First-principles data

Calculations on C4 Hf3 W1 (R-3m) (ε_biax = +1.2% in the (11-20) plane) with SevenNet-0 (machine-learned potential) yield an average volume per atom of 12.1 A^3/atom.
Calculations on SnSi2Ge3 (I-4m2) (+0.75% biaxial strain in the (001) plane) with PBE yield an average volume per atom of 24.7 A^3/atom.
Calculations on osbornite (TiN) with r2SCAN yield an average volume per atom of 9.5 A^3/atom. Experimentally, TiN (Fm-3m) has a volume of 9.51 Å³/atom (diffraction).
With GFN1-xTB (tight binding), we obtain for Mo3 S8 Ta1 (Imm2) (+0.5% [001] uniaxial strain) an average volume per atom of 17.5 A^3/atom.
With PET-OMAD-S (machine-learned potential), we obtain for Ga1 Lu1 O3 (P6_3/mmc) (ε_biax = +0.5% in the (0001) plane) an average volume per atom of 12.0 A^3/atom.
Calculations on CdSnO2 (P4mm) (at 3 GPa) with LDA yield an average volume per atom of 15.1 A^3/atom.
Calculations on Mg2 Pt1 (P6_222) with PBEsol yield an average volume per atom of 18.6 A^3/atom.
With PBE, we obtain for H6 La1 O6 Y1 (P-6) an average volume per atom of 9.7 A^3/atom.
With PBE, we obtain for B2 CoFe (Pm-3m) an average volume per atom of 11.5 A^3/atom. In the lab, it shows a volume of 11.66 Å³/atom (diffraction).
Calculations on Al2 La1 Lu1 O6 (I-42m) (ε_biax = +1% in the (001) plane) with PBEsol yield an average volume per atom of 10.5 A^3/atom.
With PBEsol, we obtain for Al5P4As (I-4) (+1.2% uniaxial strain along [001]) an average volume per atom of 21.1 A^3/atom.
Calculations on Al1 In1 O3 (P6_3/mmc) (3 GPa) with PBEsol+D3(BJ) yield an average volume per atom of 10.8 A^3/atom.
With PBE, we obtain for Ge3 N8 Si3 (P-6) (ε_biax = +1% in the (0001) plane) an average volume per atom of 11.8 A^3/atom.
Calculations on Nb1 Ru2 Ta1 (P4/mmm) with PET-OMat-S (machine-learned potential) yield an average volume per atom of 16.2 A^3/atom.
With PBE+D3(BJ), we obtain for Sb3B5N8 (P3m1) an average volume per atom of 11.8 A^3/atom.
With PET-OMAD-S+D3(BJ) (machine-learned potential), we obtain for I1 Mg1 Sc1 Se2 (I-4m2) (4.5 GPa) an average volume per atom of 25.4 A^3/atom.
Calculations on WMoAl10 (P312) with EAM (force field) yield an average volume per atom of 17.0 A^3/atom.
Calculations on Ga1 Sb1 (P4/nmm) with LDA yield an average volume per atom of 22.6 A^3/atom.
With SevenNet-l3i5 (machine-learned potential), we obtain for As2 Ga3 In1 N2 (Pm) (8 GPa) an average volume per atom of 16.8 A^3/atom.
With PET-OMAD-S (machine-learned potential), we obtain for Al1 As2 In2 Sb1 (Cm) an average volume per atom of 28.2 A^3/atom.
With r2SCAN, we obtain for La1 Pd2 Si3 (P6/mmm) an average volume per atom of 17.2 A^3/atom.
Calculations on Bi1 In3 O6 (R3) (ε_biax = -2% in the (11-20) plane) with MACE-MPA-0 (machine-learned potential) yield an average volume per atom of 13.8 A^3/atom.
Calculations on Al2 S1 Se1 (P3m1) with PBE+D3(BJ) yield an average volume per atom of 22.9 A^3/atom.
With PBE, we obtain for B8 Mg1 Sr1 (Pmn2_1) an average volume per atom of 9.9 A^3/atom.